Computed values

DFT (PBEsol) gives the Gaᵢ× defect in Ga₃AlAs₄ (space group R3m) (32-atom simulation cell, with respect to the elemental phases) a defect formation enthalpy ΔH_f of 2.47 eV.

DFT (PBEsol) gives the P_Sb defect in Al₃As₂Sb (space group P3m1) (sublattice concentration 1/4) a unit-cell edge length a of 4.088 Å, a c-axis length of 10.00 Å, an average distance from the impurity site to the 4 nearest atoms of 2.390 Å and a relative change in volume per atom of -3.094 %.

DFT (PBE) gives the (001) face of Pd (space group Fm3̄m) (3.9-Å-thick slab) a surface energy of 1.57 J/m². In experiments on Pd (fcc, Fm-3m), the mean surface energy is 2.1 J/m².

MACE-MPA-0 (machine-learned potential) predicts that Mo₄GaS₈ (space group F4̄3m) has a mean atomic volume of 18.3 Å³ per atom. When it is measured, the volume is 17.77 Å³/atom (diffraction).

DFT-LDA gives the (0001) face of corundum-type Lu₂S₃ (9.0-Å-thick slab) a CBM depth below vacuum of 4.86 eV.

WC predicts that the (10-11) surface of TiO2 (space group P3121) (3.9 Å film) has a calculated direct band gap of 2.709 eV. Experimentally, bulk TiO2 (anatase, I41/amd) has a smallest direct gap of 3.5 eV.

DFT (PBE) predicts that the Vac_Ga× defect (site 3 of 5) in Ga₅Al₃As₈ (space group P3m1) (48-atom simulation cell, with respect to the elemental phases) (remark: doubtful) has a defect formation enthalpy ΔH_f of 3.32 eV.

r2SCAN+rVV10 predicts that a nanosheet of TiSnS₄ (space group Cm) (2 monolayers) has a calculated direct band gap of 0.933 eV.

DFT-LDA predicts that Sn₂GeSi (space group Cm) has an electronic density of states near the Fermi level (within about 0.2 eV) of 0.371 states/eV per atom and a ⟨v_F⟩ of 9.314 10⁵ m/s.

SevenNet-0 (machine-learned potential) predicts that the Cd_Te× defect (site 1 of 6) in PbCdTe₂ (space group P1) (24-atom simulation cell, with respect to the elemental phases) has a defect formation enthalpy ΔH_f of 0.99 eV.

r2SCAN meta-GGA predicts that the Mo_Ti defect (site 1 of 2) in HfTiSi₃Ge (space group Cm) (sublattice concentration 1/4) has an electronic density of states near the Fermi level (within about 0.4 eV) of 0.350 states/eV per atom.

rev-vdW-DF2 gives MoSeS (space group P3̄m1) (with +3.6% equibiaxial strain parallel to (0001) in the ordered crystal's frame) a unit-cell edge length a of 3.327 Å and a c-axis length of 12.54 Å.

r2SCAN meta-GGA gives the (112̄0) face of Ge₇C (space group P3m1) (9.5-Å-thick slab) an ionisation energy of 4.65 eV.

r2SCAN+D3(BJ) gives the (001) face of fcc Al (22.1-Å-thick slab) an electron work function of 4.37 eV. Experimentally, the (001) surface of Al (Fm-3m) has a work function of 4.41 eV (fcc, (001) face).

DFT (PBE) gives the Mn_Ti defect in HfTiSi₂ (space group Pmc2₁) (sublattice concentration 1/8) an electronic density of states near the Fermi level (within about 0.4 eV) of 0.408 states/eV per atom, a near-E_F spin polarization of 7.68 %, a net spin magnetization integrated over the cell of 2.916 Bohr magnetons and a largest atomic spin magnetic moment of 2.904 Bohr magnetons.

DFT (PBE) predicts that the (001) face of SnGe₃ (space group C2/m) (d_slab = 21.5 Å, hydrogen termination) (remark: doubtful) has an electronic density of states near the Fermi level (within about 0.2 eV) of 0.039 states/eV per atom.

DFT (PBEsol) gives the (112̄0) face of Ni₂AsBi (space group P6̄m2) (7.6-Å-thick slab) an electronic density of states near the Fermi level (within about 0.2 eV) of 0.635 states/eV per atom.

r2SCAN meta-GGA predicts that TiTaNbC3 (space group P3m1) has an electronic density of states near the Fermi level (within about 0.4 eV) of 0.307 states/eV per atom.

HSE06@PBE predicts that a nanosheet of PtPdSe₂S₂ (space group Pc) (thickness 1 layer) has a calculated VBM–CBM gap of 1.72 eV.

r2SCAN meta-GGA predicts that the (010) face of CsO (space group Immm) (12.7-Å-thick slab) has a mean NN distance of 2.206 Å, a film thickness measured between the outermost atomic centers of 10.93 Å and a minimum atomic pair distance r_min of 1.509 Å.

PW91 predicts that the F_C defect in a sheet of C (sublattice concentration 1/32) (remark: doubtful) has a net spin magnetization integrated over the cell of 0.332 Bohr magnetons and a largest atomic spin magnetic moment of 0.049 Bohr magnetons.

PBE+D3 gives a nanosheet of β-GaSe (space group P6₃/mmc) (2 monolayers) an ionisation energy of 5.43 eV. Measurements on GaSe (P-6m2) find an ionisation energy of 5.4 eV (ultraviolet photoemission in ultrahigh vacuum).

DFT (PBEsol) gives the (101̄1) face of RhCo (space group R3̄m) (4.5-Å-thick slab) an electronic density of states near the Fermi level (within about 0.2 eV) of 1.318 states/eV per atom, a near-E_F spin polarization of -15.29 % and a largest atomic spin magnetic moment of 1.863 Bohr magnetons.

MEAM (force field) gives the (100) surface of Pt2Mo-type VNi2 (space group Immm) (5.1 Å film) a surface energy of 2.42 J/m².